First-principles data

With r²SCAN+rVV10, we obtain for a neutral Ag vacancy in B11 ZrAg (P4/nmm) (32-atom cell) a density of electronic states g(E) within roughly 0.4 eV on either side of the Fermi level of 0.546 states/eV per atom. With GGA-PBE, we obtain for scheelite-type zirconium(IV) silicate a V/N of 10.1 Å³ per atom. Experiment gives it a volume of 9.81 Å³/atom (diffraction). With rev-vdW-DF2, we obtain for Sb2OS2 (antimony oxysulfide) (C2/m) a hole effective mass (harmonic mean over directions) of 1.172 m_e. Calculations on the point defect Bi_Lu^0 in LuBi2O4Cl (P4/mmm) (32-atom supercell, referenced to the pure elements) with PBE+D4 (remark: doubtful: it includes the strain energy of another functional's geometry) yield a formation energy E_f of 6.73 eV. With vdW-DF-C09, we obtain for WTiS2Te2 (P-6m2) a density of electronic states g(E) within roughly 0.4 eV on either side of the Fermi level of 0.496 states/eV per atom, a spin polarisation near the Fermi level of 10.72 % and a maximum site-projected spin moment of 0.394 Bohr magnetons. With GGA-PBE, we obtain for ZrNbCN (P4/mmm) a density of electronic states g(E) within roughly 0.2 eV on either side of the Fermi level of 0.371 states/eV per atom and an average Fermi velocity of 7.776 10⁵ m/s. Calculations on the point defect Sn_Si^0 (site 2 of 2) in SnGe3Si2N8 (Pm) (cell size N_atoms = 42) with GGA-PBEsol yield an average outward displacement of the defect's nearest neighbors of 0.243 Å and a maximum displacement of a host atom from its unrelaxed position of 0.478 Å. With SevenNet-l3i5 (machine-learned potential), we obtain for a (100) slab of NiSi2 (nickel disilicide) (I4/mcm) (film 11.0 angstroms in thickness) a surface energy of 0.98 J/m2. Calculations on D0a NbNi3(100) surface (film 4.3 angstroms in thickness) with GGA-PBE yield a work function of 4.77 eV. With GGA-PBEsol, we obtain for the point defect H_i^0 in ScIn3N4 (Pm-3m) (32-atom supercell, referenced to the pure elements) (remark: doubtful) a formation energy E_f of 1.28 eV. With PBE+D3(BJ), we obtain for a free-standing 2D crystal of tolbachite (copper dichloride) (2-layer stack) a maximum site-projected spin moment of 0.517 Bohr magnetons. Calculations on the point defect Al_Cd in CdSb (cadmium monoantimonide) (Pbca) (6.25% Al-doped) with r²SCAN yield a computed energy gap between occupied and unoccupied states of 0.000 eV. Calculations on a (110)-oriented film of InSb (indium monoantimonide) (around 12 angstroms thick, outermost antimony swapped out for phosphorus) with HSE06@PBE yield a computed VBM–CBM gap of 0.55 eV. Calculations on the point defect N_O (site 2 of 3) in Mg3Zn2HgO6 (C2) (sublattice concentration 1/18) with GGA-PBEsol yield an a of 10.23 Å, a b of 4.728 Å, a c-axis length of 6.521 Å, an average nearest-neighbor distance at the 3-coordinate dopant site of 2.023 Å and a lattice volume change on a per-atom basis of 0.253 %. Calculations on chalcopyrite silver gallium ditelluride(110) surface (film 4.5 angstroms in thickness) with GGA-PBEsol yield an ionisation energy of 5.60 eV. Calculations on the (010) surface of wolframite-type ScTaO4 (P2/c) (11.3 Å film) with B3LYP yield a computed VBM–CBM gap of 5.93 eV. With DFT-LDA, we obtain for a sheet of alpha-SnO (P4/nmm) (1 layer) an electron affinity of 2.68 eV. In the lab, SnO (P4/nmm) shows an electron affinity of 3.8 eV (printed film about 4 nm thick, UPS). Calculations on TiGeO4(100) surface (Pmn21) (film 5.8 angstroms in thickness) with HSEsol yield a computed minimum vertical band gap of 4.589 eV. With PBE+D3(BJ), we obtain for the point defect V_S^0 in 1T-titanium disulphide (biaxial ε∥ = +3% on (0001), 27 atoms/cell) a density of electronic states g(E) within roughly 0.4 eV on either side of the Fermi level of 0.371 states/eV per atom. Calculations on a sheet of I-Cu2WS4 (I-42m) (2 layers) with rev-vdW-DF2 yield a cleavage energy Ecl of 0.32 J/m2. With DFT-LDA, we obtain for TiBrCl(100) surface (P4/nmm) (film 6.9 angstroms in thickness) a magnetization M of 0.67 μB per atom. Calculations on ZrTiSn2S8 (P2) with MACE-MPA-0+D3(BJ) (machine-learned potential) yield a lowest optical-branch frequency at the BZ center (negative for an imaginary mode) of 52.62 1/cm. With DFT-LDA, we obtain for AlNbN2(11-20) surface (R-3m) (film 4.3 angstroms in thickness) an avg. NN distance rNN of 2.028 Å, a separation of the film's two opposite outermost atomic planes of 2.836 Å and a shortest interatomic distance d_min of 1.961 Å. With r²SCAN+rVV10, we obtain for a free-standing 2D crystal of 1T-SnSSe (2-layer stack) (remark: doubtful) an ionisation energy of 6.20 eV. Calculations on W7Mo (P-4m2) with DFT-LDA yield a computed VBM–CBM gap of 0.00 eV. Calculations on the point defect Bi_W (next to 6 Se) in W2Se3Te (P3m1) (sublattice concentration 1/8) with PBE+D3(BJ) yield an a of 3.438 Å, a c-axis length of 12.81 Å, an average nearest-neighbor distance at the 6-coordinate dopant site of 2.769 Å and a lattice volume change on a per-atom basis of 5.082 %. With GGA-PBEsol, we obtain for Co3Ni (P4/mmm) a lowest optical-branch frequency at the BZ center (negative for an imaginary mode) of 158.6 1/cm. Calculations on Ta2ZrN3(10-10) surface (P-62m) (film 4.6 angstroms in thickness) with r²SCAN yield a surface energy of 3.20 J/m2. Calculations on ZnCdS2 (P-4m2) with WC (remark: doubtful: it includes the strain energy of another functional's geometry) yield a ZnS–CdS mixing energy (F-43m endmembers as reference) of 15.37 meV/atom. Calculations on SnGe2O6 (C2/c) with GGA-PBEsol yield a V/N of 13.5 Å³ per atom. Calculations on the point defect Cl_S (site 2 of 3) in WMoS3Te (P3m1) (sublattice concentration 1/12) with rev-vdW-DF2 (remark: doubtful) yield a c-axis length of 12.72 Å. Calculations on a (111)-oriented film of Fe3Ga (~8 Å thick) with GGA-PBE yield a work function of 4.78 eV.